According to DFT-PBEsol, Pb₂BiTaO₆ (Amm2) (-2.25% biaxial strain in the (001) plane) has a total energy per atom referenced to zero strain of 7.025 meV atom⁻¹ and a mean biaxial stress (tension positive) of -2.978 GPa.
According to LDA (VWN), RuPb₂ (P4₂/mnm) (remark: doubtful) has an electronic density of states near the Fermi level (within about 0.2 eV) of 0.373 states/eV per atom.
At the SevenNet-l3i5+D3(BJ) (machine-learned potential) level, α-Bi2SeO5 (Aem2) (+1.5% uniaxial strain along [001]) shows a mean atomic volume of 16.0 Å³ per atom. When unstrained Bi2SeO5 (Aem2) is measured, the volume is 15.91 Å³/atom (293 K, diffraction).
At the DFT (LDA) level, ZrMoRu₂N₂ (P4mm) (at 2 GPa) shows a volume change of -0.776 %.
At the DFT-r2SCAN level, zirconium silicate (F4̄3m) (-1% biaxial strain in the (110) plane) (remark: without LO-TO splitting) shows a highest Γ-point phonon frequency of 1078 cm-1. Experimentally, unstrained ZrSiO4 (zircon, tetragonal, I41/amd) has a highest zone-centre phonon of 1008 cm⁻¹ (Raman spectroscopy).
At the DFT (LDA) level, hafnium disulfide (P3̄m1) (on the lattice of HfSe2) shows an average electron effective mass of 0.65 m₀.
According to DFT (LDA), SnSrHf₂O₆ (P4/mmm) (at 3 GPa) has a mean atomic volume of 13.2 Å³ per atom.
At the DFT-PBE level, a 2D slab of manganese(III) chloride shows an E_vac − E_VBM of 6.32 eV.
At the HSE06@PBE level, β-sodium disulfide (started as P63/mmc) shows a calculated minimum vertical band gap of 2.263 eV.
At the vdW-DF-cx level, WMo₃S₈ (Imm2) shows a hole effective mass (harmonic mean over directions) of 0.681 m₀.
At the PET-OMat-S (machine-learned potential) level, Ta₂NbP₃ (P3̄m1) shows a GH of 72.32 GPa, a polycrystalline Young's modulus (Hill) of 190.8 GPa, an elastic stiffness c11 of 267.6 GPa, an elastic stiffness c12 of 109.7 GPa, an elastic stiffness c13 of 148.6 GPa and an elastic stiffness c33 of 233.5 GPa.
According to DFT (LDA), Au (Fm-3m) has an elastic stiffness c44 of 37.35 GPa, a Poisson's ratio (Hill) of 0.439, a polycrystalline longitudinal elastic wave velocity vl of 3.407 km/s, a polycrystalline shear wave velocity of 1.128 km/s and a θD from the mean sound velocity of 149.6 K. In the lab, it shows a C44 of 41.95 GPa (fcc, single crystal, 300 K), a Poisson's ratio of 0.44 (annealed), a longitudinal speed of sound of 3.24 km/s (approximate), a transverse speed of sound of 1.2 km/s (293 K, hard drawn) and a Debye temperature of 164 K (calorimetric, from T-cubed law below 20 K).
According to DFT-PBEsol, Sr₂FeO₃Cl (P4/nmm) (+1.5% uniaxial strain along [110]) (remark: doubtful) has an electronic density of states near the Fermi level (within about 0.4 eV) of 0.272 states/eV per atom and a spin polarisation of the electronic states near the Fermi level of -55.90 %.
At the DFT-PBEsol level, Pb3ZrTi2O9 (Cmmm) shows a wavenumber of the lowest-lying optical phonon at the Brillouin zone centre (negative if imaginary) of -184.6 cm-1.
According to rev-vdW-DF2+U, Sr4Fe4O11 (Cmmm) has a total magnetic moment per atom of 0.95 Bohr magnetons per atom.
According to DFT-PBE, Sn₂Si₄C₅Ge (Pm) has an E_form of 0.29 eV per atom.
According to DFT-PBE, Cd₂Zn₂S₃Se (P3m1) (remark: doubtful) has a total (electronic + ionic) dielectric constant of 10.3.
At the rVV10 level, Y₂Ge₂Te₅ (P3̄m1) shows an average electron effective mass of 0.18 m₀.
At the DFT-PBE level, Ti8CN3 (P2/m) (at 12 GPa) shows an electronic density of states near the Fermi level (within about 0.4 eV) of 0.520 states/eV per atom.
According to PET-MAD-S 1.6 (machine-learned potential), HfTiTaN₃ (P3m1) has a wavenumber of the lowest-lying optical phonon at the Brillouin zone centre (negative if imaginary) of 95.14 cm-1.
According to PET-OMat-S (machine-learned potential), Co₂PdSi₆ (P3̄m1) has a wavenumber of the lowest-lying optical phonon at the Brillouin zone centre (negative if imaginary) of 74.55 cm-1.
At the DFT-r2SCAN level, a 2D slab of gallium telluride shows an E_vac − E_VBM of 5.52 eV.
At the PBE+D3(BJ) level, WSeTe (P6₃mc) (-2.25% biaxial strain in the (0001) plane, other dimensions held) (remark: without LO-TO splitting) shows a highest Γ-point phonon frequency of 286 cm-1.
At the DFT-PBE level, Y₉Co₂As₄ (P4/mbm) shows a total magnetic moment per atom of 0.00 Bohr magnetons per atom.
According to DFT-PBE, Ga3BAs4 (P-43m) has a K0 of 74 GPa.
At the r2SCAN+rVV10 level, TaV₄WC₆ (P6̄) (-0.8% biaxial strain in the (0001) plane) shows a calculated bandgap energy of 0.00 eV.
According to PET-OMat-S (machine-learned potential), TiNbTa₂Si₈ (C222) (-1.2% biaxial strain in the (010) plane) has a total energy per atom referenced to zero strain of 5.955 meV atom⁻¹ and a mean biaxial stress (tension positive) of -5.552 GPa.
According to DFT-r2SCAN, Pt₄S₅Se₃ (Pm) has an electronic density of states near the Fermi level (within about 0.4 eV) of 0.130 states/eV per atom.
At the DFT-PBE level, YCo3AlSi (P63/mmc) shows an E_form of -0.55 eV per atom.
At the PBE+U level, SrPbTi₂O₆ (Imm2) (+3% uniaxial strain along [001], other dimensions held) shows a hole effective mass (harmonic mean over directions) of 1.207 m₀.
According to revTPSS, Li₂TaNbO₆ (Fm3̄m) has an E_form of -2.44 eV per atom.
At the DFT-PBE level, MoNbCo₆ (P4/mmm) (remark: doubtful: it includes the strain energy of another functional's geometry) shows an E_form of -0.04 eV per atom.